Simulation summary

1. hexagonal close-packed titanium, ε_biax = -1.6% in the (0001) plane: DFT (r2SCAN) (remark: without LO-TO splitting) highest zone-center phonon 181 cm⁻¹
2. Rb₂PtC₂ (P3̄m1), ε_biax = +3% in the (0001) plane: DFT-PBEsol (remark: without LO-TO splitting) highest zone-center phonon 1780 cm⁻¹; vs measured: unstrained Rb2PtC2 (P-3m1): highest zone-centre phonon 1833 cm⁻¹ (powder, Raman)
3. Re₃Os (Pm3̄n): DFT (r2SCAN) (remark: without LO-TO splitting) highest zone-center phonon 254 cm⁻¹
4. 1T-tin(IV) sulfide, (0001) biaxial strain, ε_∥ = +1%, ε_⊥ = 0: PET-OMat-S+D3(BJ) (machine-learned potential) (remark: without LO-TO splitting) highest zone-center phonon 328 cm⁻¹; vs measured: unstrained SnS2 (P-3m1): highest zone-centre phonon 339 cm⁻¹ (single crystal, room-temperature far-infrared reflectivity)
5. HfNiGe (F4̄3m): DFT-PBE (remark: without LO-TO splitting) highest zone-center phonon 237 cm⁻¹
6. BeZnSeTe (P3m1): DFT-PBEsol (remark: without LO-TO splitting) highest zone-center phonon 510 cm⁻¹
7. tetragonal dichromium boride: DFT-PBEsol (remark: without LO-TO splitting) highest zone-center phonon 667 cm⁻¹
8. wurtzite BP (P63mc), at 1.5 GPa: GFN1-xTB (tight binding) (remark: without LO-TO splitting) highest zone-center phonon 796 cm⁻¹; vs measured: BP (zinc blende, F-43m) at ambient pressure: highest zone-centre phonon 794 cm⁻¹ (300 K, Raman scattering)